Q: What does r²SCAN+D3(BJ) give for TaMo3S5Se3 (space group P3m1, no. 156) (+2% isotropic strain within the (0001) plane)?
A: The strain energy is 11.62 meV/atom and the mean in-plane stress (negative in compression) is 4.872 GPa.

Q: What does DFT-PBE give for CoFe2O4 (space group Fd-3m) (-3% biaxial strain in the (001) plane, other dimensions held)?
A: The DOS near EF (about ±0.4 eV) is 0.729 states/eV per atom, the spin polarization near the Fermi level is -92.53 % and the max. atomic spin moment ms is 2.201 Bohr magnetons.

As measured, ScBa2TaO6 (Fm-3m) has a band gap of 4.66 eV (powder, diffuse reflectance).
Task: estimate the DFT-PBEsol result for ScBa2TaO6 (space group Pmm2, no. 25).
Answer: computed lowest direct band-gap energy E_dir 1.538 eV

Q: What does PBE+D3 give for MgAlCH (space group P4/mmm, no. 123) (uniaxial strain ε = -0.75% along [110])?
A: The volume per atom is 9.8 Å^3/atom.

Q: What does PBE+U give for PZT 50/50 (Pb2ZrTiO6) (space group I4/m, no. 87)?
A: The volume per atom is 13.5 Å^3/atom.

Task: estimate the DFT-r2SCAN result for SrCu2Sb2 (space group P-3m1, no. 164).
Answer: density 6.163 g/cm3, avg. NN distance rNN 2.736 angstrom, unit cell dimension a 4.455 angstrom, c-axis length 7.184 angstrom and average distance from the Cu site to its 4 nearest neighbors 2.596 angstrom

Q: What does DFT-PBE give for scandium bismuthide (ScBi) (space group Fm-3m, no. 225) (lattice parameters set to ScSb values)?
A: The C44 is 20.70 GPa, the Poisson's ratio (Voigt–Reuss–Hill average) is 0.300, the longitudinal sound speed in the polycrystalline material is 3.922 km/s, the shear sound speed (polycrystalline) is 2.095 km/s and the elastic Debye temperature θD is 236.6 K.

Q: What does vdW-DF-C09 give for LaScB2O6 (space group R-3) (-1.5% uniaxial strain along [11-20])?
A: The computed lowest direct band-gap energy E_dir is 4.798 eV.